DFT results

Within r2SCAN0, rhombohedral TiMg₂SiO₆ (R3) (at 6 GPa) is found to have a computed Eg^dir of 6.320 eV.
Within GGA-PBEsol, a sheet of BN (+0.8% biaxial strain in its plane) is found to have a strain energy of 3.307 meV atom⁻¹ and a mean in-plane stress (σxx + σyy)/2 (negative in compression) of 2.788 N/m.
cubic SnO₂ (Fd3̄m) (on the lattice of TiO2) was studied in GW (G₀W₀@PBE), where its computed Eg^dir equals 6.260 eV. As measured, unstrained SnO2 (rutile, P42/mnm) has a band gap of 3.5 eV.
Within GFN1-xTB (tight binding), rhombohedral Si₇C₃ (R3m) (remark: doubtful: it relaxed to a cell whose proportions differ from the given one's by over 8%) is found to have a bulk modulus B of 129 GPa.
Within PET-OMAD-S+D3(BJ) (machine-learned potential), trigonal AlGaInN₃ (P3m1) is found to have a formation energy of -0.68 eV atom⁻¹.
trigonal ordered Sn₀.₅Ge₀.₂₅Si₀.₂₅ (P3m1) was studied in GGA-PBE, where its minimum optical phonon frequency ω_min at the Γ point (imaginary modes negative) equals 39.41 cm^-1.
Within HSE06+D3(BJ), MgCdH3F (Amm2) is found to have a computed Eg^dir of 3.555 eV.
Within GGA-PBE, rhombohedral ordered Sc₀.₄In₀.₄Ga₀.₂N (R3m) (+3% uniaxial strain along [0001]) is found to have a computed Eg^dir of 1.237 eV.
α-SrSi₂ was studied in GGA-PBEsol, where its bulk modulus B equals 62 GPa. In experiments on it, the bulk modulus is 50.3 GPa (SrSi2 type).
Within PET-MAD-S 1.6 (machine-learned potential), trigonal Sn₂CGe (P3m1) is found to have a Hill shear modulus of 37.30 GPa, a Young's modulus E in the Hill approximation of 95.27 GPa, a c11 of 116.2 GPa, a c12 of 43.68 GPa, a c13 of 40.94 GPa and a c33 of 163.3 GPa.
monoclinic InAlScYN₄ (Cm) (-2.4% uniaxial strain along [001]) was studied in PET-MAD-S 1.6 (machine-learned potential), where its strain energy equals 3.249 meV atom⁻¹ and its axial stress under uniaxial loading (tensile positive) equals -3.428 GPa.
Si2GeN4 (P21/m) (-2% uniaxial strain along [010]) was studied in GGA-PBEsol, where its strain energy equals 6.416 meV atom⁻¹ and its axial stress under uniaxial loading (tensile positive) equals -9.381 GPa.
marcasite FeS₂ (+1.6% uniaxial strain along [001]) was studied in LDA, where its V/N equals 12.9 Å^3/atom. As measured, unstrained FeS2 (Pnnm) has a volume of 13.61 Å³/atom (diffraction).
orthorhombic ZrSiO₄ (P2₁2₁2) was studied in r2SCAN+rVV10, where its electron effective mass equals 0.99 m_e.
Within GGA-PBE, orthorhombic ordered Ge₀.₅Si₀.₅O₂ (Cmmm) (+1% biaxial strain in the (100) plane) (remark: without LO-TO splitting) is found to have a highest optical phonon frequency at Γ of 827 cm^-1.
trigonal Si₃Ge₂Sn (P3m1) was studied in LDA, where its V/N equals 22.3 Å^3/atom.
Within GGA-PBE, tetragonal Sn₃NiFeEr (I4/mmm) is found to have a formation energy of -0.22 eV atom⁻¹.
Within SevenNet-l3i5 (machine-learned potential), half-Heusler SnPtTh is found to have a Hill shear modulus of 24.72 GPa, a Young's modulus E in the Hill approximation of 68.45 GPa, a c11 of 141.3 GPa, a c12 of 77.83 GPa, a c44 of 20.89 GPa and a Poisson's ratio (Voigt–Reuss–Hill average) of 0.385.
Within MACE-MPA-0 (machine-learned potential), a sheet of SnZrS₄ (remark: without LO-TO splitting) is found to have a highest optical phonon frequency at Γ of 299 cm^-1.
Ge3N4 (P31c) (at 16 GPa) was studied in HSE06@PBE, where its computed Eg^dir equals 4.566 eV.
Within r²SCAN, beta-Li₃PO₄ (remark: doubtful: it includes the strain energy of another functional's geometry) is found to have a formation energy of -2.65 eV atom⁻¹. In experiments on it, the formation enthalpy is -2096 kJ/mol (powder, 298.15 K, evaluated thermochemical data).
orthorhombic Ti₄HfC₂N₃ (Imm2) was studied in GGA-PBE, where its cell parameter a equals 3.087 Å, its length of lattice vector b equals 4.340 Å, its lattice constant c equals 15.41 Å, its theoretical density equals 7.014 g/cm3, its average nearest-neighbor distance equals 2.144 Å and its distance from titanium to the closest atom in its first coordination shell equals 2.109 Å.
tetragonal NiLaPS (P4/nmm) was studied in GGA-PBEsol, where its formation energy equals -1.19 eV atom⁻¹.
orthorhombic SbB₃N₄ (Pmm2) was studied in rev-vdW-DF2, where its V/N equals 13.3 Å^3/atom.